Computed values

Crystal, Space group, experiment, Functional, Calculated bandgap [eV]
LiBiOTe, P4/nmm, -, HSE06, 1.0
NaTlSr3O4, R-3m, -, HSE06, 2.8
TaW2B3, Cmcm, -, r2SCAN, 0.0
K2Ag8MnAl5F28, P2, -, HSE06, 3.2
Sr2CuGaO3S, P4/nmm, "band gap 2.43 eV (powder, diffuse reflectance)", r2SCAN, 1.2
La3Ir2, R-3m, -, r2SCAN, 0.0
Mg2Si5C5O4, P3m1, -, HSE06, 2.4
AcTe2, P21/c, -, r2SCAN+rVV10, 0.2
GdIn7Se20, P1, -, HSE06, 1.9
Ge5NbOF15, P1, -, HSE06, 4.7
Ba3(BO3)2, R-3c, -, HSE06, 6.0
LaNiN3, C2/m, -, HSE06, 1.1